Simulation summary

| Crystal | Space group | Case | Theory | Mean atomic volume [A^3/atom] | measured |
|---|---|---|---|---|---|
| Ge2SnSe2Te | Imm2 | - | PET-MAD-S 1.6 (machine-learned potential) | 26.5 | - |
| ordered Al0.75Sc0.25N | P-43m | - | PET-MAD-S 1.6+D3(BJ) (machine-learned potential) | 11.3 | - |
| metallic silver | R-3m | -3% uniaxial strain along [1-100] | LDA | 16.2 | unstrained Ag (Fm-3m): volume = 16.87 Å³/atom (diffraction) |
| HfO4W | Cmmm | - | PET-MAD-S 1.6 (machine-learned potential) | 11.9 | - |
| Ge8Si5Zr3 | Pmm2 | - | PW91 | 24.3 | - |
| HgPbSSe | Pmm2 | - | GGA-PBEsol | 31.7 | - |
| BaSrTi2O6 | P4/mmm | -1.5% biaxial strain in the (001) plane | GGA-PBEsol | 12.0 | - |
| YAl2 | Fd-3m | +1% biaxial strain in the (001) plane | GGA-PBEsol | 20.2 | - |
| awaruite (FeNi3) | - | -4.5% biaxial strain in the (001) plane | PET-OMat-S (machine-learned potential) | 10.4 | unstrained FeNi3 (Pm-3m): volume = 11.14 Å³/atom (diffraction) |
| defect chalcopyrite HgGa2S4 | I-4 | +1% uniaxial strain along [001] | GGA-PBE | 24.0 | unstrained HgGa2S4 (I-4): volume = 22.21 Å³/atom (diffraction) |
| Co6Ge6Zr | P6/mmm | -1.6% biaxial strain in the (11-20) plane | WC | 12.7 | unstrained Co6Ge6Zr (P6/mmm): volume = 13.32 Å³/atom (diffraction) |
| In6GaAs7 | R3m | - | GGA-PBE | 28.8 | - |
| HfW | Pm-3m | +2.4% biaxial strain in the (110) plane | GGA-PBEsol | 18.2 | - |
| ordered Ni2Si0.5Ge0.5 | P-6m2 | - | r²SCAN | 11.1 | - |
| platinum diantimonide | P-3m1 | - | PBE+D3(BJ) | 23.1 | PtSb2 (Pa-3): volume = 22.28 Å³/atom (diffraction) |
| ordered Sn0.625Ge0.375 | Cm | Cm order with 62% unlike pairs | GFN1-xTB (tight binding) | 29.6 | - |
| face-centered cubic copper | - | - | LDA | 11.0 | volume = 11.81 Å³/atom (diffraction) |
| C3Ge2Pb5 | P3m1 | at 1.5 GPa | MACE-MPA-0 (machine-learned potential) | 22.8 | - |
| O5TaV | I4mm | - | GGA-PBE | 17.2 | O5TaV (Pnma): volume = 16.19 Å³/atom (diffraction) |
| Ba2LaTaO6 | Pmm2 | - | MACE-MPA-0 (machine-learned potential) | 18.9 | - |
| beta′-AgZn | - | - | GGA-PBEsol | 15.2 | volume = 15.72 Å³/atom (diffraction) |
| As2In4NP | R3m | -3% uniaxial strain along [0001] | MACE-MPA-0 (machine-learned potential) | 24.8 | - |
| C6PbSi5 | P3m1 | - | GFN1-xTB (tight binding) | 12.2 | - |
| AsGa4N2P | Pm | - | GGA-PBEsol | 16.1 | - |
| CsMnI3 | P63/mmc | - | GGA-PBE | 42.3 | volume = 40.42 Å³/atom (diffraction) |
| HO | P4_12_12 | - | r²SCAN+D3(BJ) | 7.2 | volume = 8.24 Å³/atom (diffraction) |
| ordered Sn0.5Ge0.5 | C2/m | - | PET-OMat-S (machine-learned potential) | 23.9 | - |
| ordered W0.25Mo0.75S2 | Pmm2 | - | rev-vdW-DF2 | 17.9 | - |
| PbTe2Zn | P6_3mc | - | AM05 | 36.9 | - |
| Mg2O3Zn | P-6m2 | -1% biaxial strain in the (0001) plane | rigid-ion Morse (force field) | 11.0 | - |
| Al2Au3Co3 | Fmmm | - | MACE-MPA-0 (machine-learned potential) | 14.3 | - |
| Mn3Al | I4/mmm | -2% biaxial strain in the (001) plane | PET-OMat-S (machine-learned potential) | 12.3 | - |